Simulation summary

As measured, SrCd2 (Imma) has a volume of 28.46 Å³/atom (diffraction). We ran WC on SrCd2 (Imma) and found that its volume is 27.7 Å³ per atom.
We ran DFT (r2SCAN) on Al3In2GaN2As4 (Cm) and found that its mean distance from In to its nearest neighbour is 2.376 Å and its mean distance from Al to its nearest neighbour is 2.004 Å.
When a (110)-oriented film of ZrPd2In (with a thickness of about 7 Å) is calculated with DFT (LDA), the density of states within about 0.2 eV of the Fermi level is 0.785 states/eV per atom.
When a magnesium atom occupying an indium lattice site (Mg_In) in InGa2AlAs4 (P-42m) (site fraction 1/4) is calculated with DFT-PBEsol (remark: doubtful), the substitution energy is 0.15 eV.
We ran HSE12 on a (10-10) slab of CmCl3 (P63/m) (film 12.7 angstroms in thickness) and found that its electron affinity is 3.02 eV.
We ran SOGGA on a selenium atom occupying an astatine lattice site (Se_At) (2-fold site) in a sheet of LaAt3 (site fraction 1/24) (remark: doubtful: it includes the strain energy of another functional's geometry) and found that its substitution energy is 1.18 eV.
When a (10-11) slab of Ca4S3 (R-3m) (film 3.4 angstroms in thickness) is calculated with hybrid DFT (HSE06), the density of states within about 0.2 eV of the Fermi level is 0.333 states/eV per atom.
We ran DFT (r2SCAN) on a (110) slab of ordered Sn0.25Ge0.75 (Pmm2) (H-terminated 3.5 Å slab) and found that its distance between the film's outermost nuclei other than H is 2.196 Å and its shortest distance between two atoms other than H is 2.421 Å.
We ran MACE-MPA-0 (machine-learned potential) on ordered Sr1.5Ca0.5Zn (P4mm) and found that its shear modulus (Hill average) is 13.91 GPa, its Young's modulus (Hill average) is 34.33 GPa, its elastic constant C11 is 45.88 GPa, its elastic constant C12 is 8.99 GPa, its elastic constant C13 is 12.37 GPa and its elastic constant C33 is 34.91 GPa.
When an iron atom occupying a vanadium lattice site (Fe_V) (site 1 of 2) in V5MoSi2 (P-4m2) (site fraction 1/20) is calculated with hybrid DFT (HSE06), the substitution energy is 1.22 eV.
When Sc2TaBC (C2) is calculated with vdW-DF-cx (remark: doubtful: it includes the strain energy of another functional's geometry), the energy of mixing from Sc2TaC2 and Sc2TaB2 in the C2/c structure is -5.159 meV/atom.
We ran DFT-PBEsol on a germanium atom occupying a gallium lattice site (Ge_Ga) (next to 3 As and 1 P) in Ga2AlPAs2 (C2) (site fraction 1/12) (remark: doubtful) and found that its substitution energy is 1.29 eV.
When a (001) slab of Ca4O3F2 (C2/m) (film 14.3 angstroms in thickness) is calculated with HSE03, the calculated band gap is 4.93 eV.
When the (110) surface of MgPtIn (F-43m) (6.7 Å film) is calculated with hybrid DFT (HSE06) (remark: doubtful), the density of states within about 0.2 eV of the Fermi level is 0.378 states/eV per atom.
When a (111) slab of tellurium (Pm-3m) (film 10.9 angstroms in thickness) is calculated with SevenNet-0 (machine-learned potential) (remark: doubtful: the cells may differ in a second way, such as a distortion that only some of them made, so their differences needn't come from the stated change), the surface energy is 0.08 J/m².
We ran rev-vdW-DF2 on GeBiTe3 (P-31m) and found that its formation energy is -0.15 eV per atom.
When the (100) surface of LaCoGeN (P4/nmm) (7.6 Å film) is calculated with MACE-MPA-0 (machine-learned potential), the surface energy is 1.32 J/m².
When BeHg3S4 (I-42m) is calculated with DFT-PBEsol (remark: without LO-TO splitting), the highest zone-center phonon frequency is 506 cm⁻¹.
When ZrW2 (P63/mmc) is calculated with r²SCAN+SOC, the formation energy is -0.09 eV per atom.
We ran MS1 on the (100) surface of LaRh2SbAs (P4/nmm) (6.6 Å film) (remark: doubtful: it includes the strain energy of another functional's geometry) and found that its surface energy is 1.21 J/m².
Measurements on WB2 (P63/mmc) find a band gap of 0 eV (metallic, no gap). We ran r²SCAN-L on tungsten diboride (C2/m) and found that its calculated band gap is 0.00 eV.
We ran DFT (LDA) on a (0001) slab of Ti2TaMo2 (R-3m) (film 4.6 angstroms in thickness) and found that its work function is 3.92 eV.
We ran r²SCAN-L on TaWN (P4/nmm) and found that its density of states within about 0.4 eV of the Fermi level is 0.236 states/eV per atom.
We ran DFT (r2SCAN) on a neutral nickel vacancy (V_Ni) in fluorite-type nickel disilicide (24 atoms/cell) and found that its density of states within about 0.4 eV of the Fermi level is 0.252 states/eV per atom.
When a (100) slab of SrCaAg (I4mm) (film 3.8 angstroms in thickness) is calculated with DFT (LDA) (remark: doubtful: the cells may differ in a second way, such as a distortion that only some of them made, so their differences needn't come from the stated change), the density of states within about 0.2 eV of the Fermi level is 0.407 states/eV per atom.
We ran MS-PBEl on a (101) slab of Ti4Fe (I4/m) (film 11.0 angstroms in thickness) (remark: doubtful: it includes the strain energy of another functional's geometry) and found that its surface energy is 2.35 J/m².
We ran DFT (r2SCAN) on a hafnium atom occupying a zirconium lattice site (Hf_Zr) in ZrIr2Ni (P4/mmm) (25% Hf-doped) and found that its density of states within about 0.4 eV of the Fermi level is 0.728 states/eV per atom.
We ran DFT-PBEsol on Mg4AgGa5 (P4/mmm) and found that its volume is 18.0 Å³ per atom.
We ran DFT (r2SCAN) on a (11-20) slab of MgPb2SSe2 (P3m1) (film 8.2 angstroms in thickness) and found that its surface energy is 0.28 J/m².
When a (001) slab of aluminum vanadate (C2/m) (film 12.1 angstroms in thickness) is calculated with DFT (r2SCAN), the electron affinity is 4.96 eV.
When a sheet of CuC2NH2Br is calculated with DFT-PBEsol, the ionization potential is 4.41 eV.
When Zr6CuAs2 (P-62m) is calculated with PET-OMAD-S (machine-learned potential), the bulk modulus is 116 GPa.